First-principles data

Within PBEsol, the (100) surface of Pu2Ni2Sn in P4/mbm (3.5 Å film) (remark: not the ground state) is found to have a work function of 2.95 eV.

A sheet of 1T-TiTe2 in P-3m1 (2 layers) was studied in PBEsol, where its work function equals 4.95 eV. Experiment gives TiTe2 (1T-CdI2 type, P-3m1) a work function of 5.5 eV ((001) face, very-low-energy electron diffraction).

Within HSE06, the (11-20) surface of Sc2N in P63mc (6.4 Å film) is found to have a work function of 3.09 eV.

the Cs2TaBr6 (0001) surface in P-3m1, trigonal (film 18.8 angstroms in thickness) was studied in MS0, where its work function equals 3.38 eV.